- Mn2Sb2Te5 (space group P-3m1, no. 164), antiferromagnetic order between adjacent (10-11) planes: HSEsol calculated E_gap 0.42 eV
- Sr3Hf2SnO9 (space group P-3m1), -1.6% biaxial strain in the (0001) plane: WC calculated E_gap 4.29 eV
- Zn3N2O8 (space group P21/c): DFT (PBEsol) calculated E_gap 2.97 eV
- perovskite barium metastannate, +1% strain along [111], no Poisson relaxation: DFT (PBEsol) (remark: doubtful) calculated E_gap 0.66 eV; vs lab value: unstrained BaSnO3 (cubic perovskite, Pm-3m): band gap = 2.95 eV (single crystal, optical transmission)
- HgZnSiSe4 (space group I-4, no. 82): hybrid DFT (HSE06) calculated E_gap 2.13 eV
- Al3Ga3As4Sb2 (space group Cm, no. 8): HSE06@PBE calculated E_gap 1.14 eV
- anatase (titanium(IV) oxide): hybrid DFT (HSE06) calculated E_gap 3.57 eV; vs lab value: band gap = 3.2 eV (anatase)
- ordered Si0.5Ge0.5 (space group P-3m1, no. 164): GFN1-xTB (tight binding) calculated E_gap 0.00 eV; vs lab value: Si0.5Ge0.5 (alloy, amorphous): optical gap = 1.43 eV (film, hydrogenated a-Si,Ge:H, about 50 at.% Ge, magnetron sputtered, Tauc plot)
- AuBiNF (space group P3m1, no. 156): DFT-LDA calculated E_gap 0.00 eV
- WSSe, isolated sheet: GFN1-xTB (tight binding) calculated E_gap 2.10 eV
- 1T-platinum disulphide (space group P-3m1, no. 164): DFT (r2SCAN) calculated E_gap 0.79 eV; vs lab value: band gap = 0.95 eV
- ordered CdSe0.75S0.25 (space group P-43m, no. 215), (001) biaxial strain, ε = +1%: HSE06@PBE calculated E_gap 1.33 eV
- Ba2BiTaO6 (space group C2/m), +1% biaxial strain in the (001) plane, other dimensions held: PBE0@PBE calculated E_gap 4.38 eV; vs lab value: Ba2BiTaO6 (R-3): band gap = 3.2 eV (film, 40 nm, optical absorption)
- InSe, sheet, +1.5% biaxial strain in its plane: HSE06@PBE calculated E_gap 1.73 eV
- ScBa2NbO6 (space group P4/mmm, no. 123), (001) biaxial strain, ε = +3%: B3LYP+D3(BJ)-ATM calculated E_gap 2.09 eV
- In3PBi2 (space group P3m1, no. 156): HSEsol calculated E_gap 0.00 eV
- PbMg2SeTe2 (space group Imm2, no. 44): DFT (PBEsol) calculated E_gap 1.26 eV
- TaWMo (space group P3m1, no. 156): WC+SOC calculated E_gap 0.00 eV
- wurtzite boron monoarsenide: GW (G₀W₀@PBE) calculated E_gap 1.72 eV; vs lab value: BAs (zincblende, F-43m): band gap = 1.82 eV
- ordered In0.75Al0.25P (space group P3m1, no. 156): B3LYP calculated E_gap 2.31 eV; vs lab value: In0.75Al0.25P (alloy, P63mc): band gap = 2.05 eV (nanostructure, 300 K, cathodoluminescence)
- CaMgF4 (space group Cmc2_1, no. 36): HSE06@PBE calculated E_gap 8.84 eV
- Ag3Sb (space group Pm-3m): DFT-LDA calculated E_gap 0.00 eV; vs lab value: Ag3Sb (phase not stated): band gap = 0 eV (metallic, no gap)
- Al3PAs2 (space group Imm2, no. 44): hybrid DFT (HSE06) calculated E_gap 2.11 eV
- SnSi3O8 (space group C2/m), -3% uniaxial strain along [010]: HSE06@PBE calculated E_gap 5.71 eV